First-principles data

In experiments on GeN2Zn (Pna21), the volume is 11.40 Å³/atom (diffraction). At the PBE level, orthorhombic GeN₂Zn shows a mean atomic volume of 11.7 Å³/atom. In the lab, CuKO2 (Cmcm) shows a volume of 17.39 Å³/atom (diffraction). According to r²SCAN+rVV10, CuKO₂ (space group No. 63) has a mean atomic volume of 16.8 Å³/atom. According to r2SCAN, Mo₅Ni₂Se₁₃ (space group No. 187) has a mean atomic volume of 21.0 Å³/atom. At the r2SCAN level, Na₃O₄Ta (space group No. 13) shows a mean atomic volume of 12.0 Å³/atom. Measurements on Ge (Fd-3m) find a volume of 22.64 Å³/atom (298 K, diffraction). At the r2SCAN level, 4H-Ge shows a mean atomic volume of 22.8 Å³/atom. At the r2SCAN level, CuSe₆Ta₃ (space group No. 36) shows a mean atomic volume of 21.4 Å³/atom. At the PBE level, La₃Mg (space group No. 123) shows a mean atomic volume of 34.2 Å³/atom. At the LDA level, Cs2KScCl6 (space group Fm-3m) shows a mean atomic volume of 29.4 Å³/atom. In experiments on Cl3F10K3Sn5 (Cmcm), the volume is 20.22 Å³/atom (173 K, diffraction). According to r²SCAN+rVV10, Cl₃F₁₀K₃Sn₅ (space group No. 63) has a mean atomic volume of 19.6 Å³/atom. At the PBE level, CaMn3Fe3GeP3 (space group P-6m2) shows a mean atomic volume of 13.1 Å³/atom. As measured, AuGd (Pm-3m) has a volume of 23.35 Å³/atom (diffraction). At the r2SCAN level, AuGd (space group No. 71) shows a mean atomic volume of 24.4 Å³/atom. According to r²SCAN+rVV10, Ni₅Te₆Zr₃ (space group No. 157) has a mean atomic volume of 23.0 Å³/atom.